Simulation summary

TaCoIr (Imma) | PBEsol | density 17.12 g/cm³ | mean distance to the nearest neighbour 2.536 Å | lattice constant a 4.761 Å | lattice constant b 5.133 Å | lattice constant c 6.859 Å | mean distance from the Ta site to its 16 nearest neighbours 2.915 Å
ordered Ga0.5Al1.5O3 (R-3), R-3 order with 50% unlike pairs | WC (remark: doubtful: it includes the strain energy of another functional's geometry) | energy relative to the R3 order 4.506 meV/atom
strontium disilicide (SrSi2) (Pnma) | LDA | calculated smallest direct gap 0.799 eV [lab value: SrSi2 (P4132): smallest direct gap = 0.04 eV (polycrystal, interband onset in infrared optical conductivity)]
ordered CdS0.5Se0.5, ultrathin sheet | HSE06 | calculated band gap 1.03 eV
ScInO3 (R3c) | LAK | electron effective mass 0.41 m_e
LiAlO2 (P63/mmc) | r2SCAN | volume 9.7 Å³/atom [lab value: LiAlO2 (P41212): volume = 10.43 Å³/atom (345 K, diffraction)]
calcite-type scandium borate, +1.2% shear strain between [0001] and [1-100] | vdW-DF-cx (remark: doubtful) | hole mass (harmonic mean over directions) 1.408 m_e
AlAgSTe (Pmm2) | r2SCAN | density 4.803 g/cm³ | mean distance to the nearest neighbour 2.538 Å | lattice constant a 4.008 Å | lattice constant b 4.324 Å | mean distance from the Al site to its 2 nearest neighbours 2.449 Å
Pb2HfSnO6 (P4mm), +1% biaxial strain in the (001) plane, other dimensions held | PET-OMAD-S (machine-learned potential) | energy relative to the unstrained cell 2.734 meV/atom | mean in-plane stress, positive in tension 3.075 GPa
ReMoO6 (P4/mmm), +2.4% biaxial strain in the (001) plane | PBEsol (remark: doubtful) | energy relative to the unstrained cell 28.76 meV/atom
ordered Sr0.5Ca0.5MgH4 (P-3m1) | optB88-vdW | electron effective mass 0.67 m_e
Mo2IrCu (Pmm2), at 2 GPa | PET-OMAD-S (machine-learned potential) | volume 13.9 Å³/atom
BaZrSi2O7 (Imma) | PBE | volume 11.1 Å³/atom
A15 Ta3Au, +3% biaxial strain in the (110) plane | r2SCAN | density of states within about 0.2 eV of the Fermi level 1.267 states/eV per atom
Ti2N2O (Cmc21) | LDA | calculated band gap 2.08 eV
ordered Zr0.5Hf0.5O2 (P-4m2) | r2SCAN (remark: doubtful: it includes the strain energy of another functional's geometry) | formation energy -3.82 eV/atom
ordered Hf0.6Zr0.4N (C2/m) | r2SCAN | calculated band gap 0.00 eV
LiMgBi (P4/nmm) | r2SCAN | density of states within about 0.2 eV of the Fermi level 0.164 states/eV per atom | shear modulus (Hill average) 23.59 GPa | Young's modulus (Hill average) 58.48 GPa | elastic constant C11 71.68 GPa | elastic constant C12 26.35 GPa | elastic constant C13 19.30 GPa
IrRh2Sn (I4/mmm), +2.4% uniaxial strain along [001] | r2SCAN | density of states within about 0.2 eV of the Fermi level 1.136 states/eV per atom | mean Fermi velocity 2.350 10⁵ m/s | energy relative to the unstrained cell 6.208 meV/atom | uniaxial stress, positive in tension 5.558 GPa
NbWO5 (Amm2), +1.2% biaxial strain in the (001) plane | PBEsol | longest distance from Nb to its first shell of neighbours 2.005 Å | strain normal to the (001) plane -0.882 %
Ag3CuIn8 (C222), -1.5% biaxial strain in the (001) plane | r2SCAN | calculated band gap 0.00 eV
zinc-blende ZnSe (F-43m), +2% uniaxial strain along [111] | MACE-MPA-0 (machine-learned potential) | energy relative to the unstrained cell 2.709 meV/atom | uniaxial stress, positive in tension 1.832 GPa
AlNb2Mo3Co7 (R3m) | SevenNet-l3i5 (machine-learned potential) | lowest optical phonon at the zone centre (negative if imaginary) 81.53 cm⁻¹
cubic perovskite lanthanum scandate | LDA+U | volume 12.7 Å³/atom [lab value: LaScO3 (Pnma): volume = 13.31 Å³/atom (diffraction)]
ordered GeS0.5Se0.5, ultrathin sheet, -1% biaxial strain in its plane | PBEsol | electron affinity 3.36 eV
boron nitride (BN), ultrathin sheet | HSE06 | electron affinity 1.00 eV
TiV3O8 (Cm) | WC | density of states within about 0.4 eV of the Fermi level 0.403 states/eV per atom | spin polarisation near the Fermi level 88.29 % | largest spin moment on one atom 1.101 μB
HfZrSe4, sheet, +2% biaxial strain in its plane | rSCAN | ionization potential 6.04 eV
chalcopyrite cadmium silicon arsenide, +4.5% biaxial strain in the (001) plane, other dimensions held | PET-OMat-S+D3(BJ) (machine-learned potential) (remark: without LO-TO splitting) | highest zone-center phonon 349 cm-1
AlB7Sb8 (Pmm2) | r²SCAN+D3(BJ) | volume 24.2 Å³/atom
ordered SnS0.5Se1.5 (P-3m1), +1% biaxial strain in the (0001) plane | PBE+D3(BJ) | calculated smallest direct gap 0.740 eV
ordered Ga0.125Al0.875As0.5Sb0.5 (Cm) | HSE06@PBE | calculated band gap 1.13 eV